First-principles data

When Sr2GeSe4 (Ama2) is calculated with r2SCAN meta-GGA, the volume per atom is 29.4 A^3/atom. As measured, it has a volume of 28.70 Å³/atom (diffraction).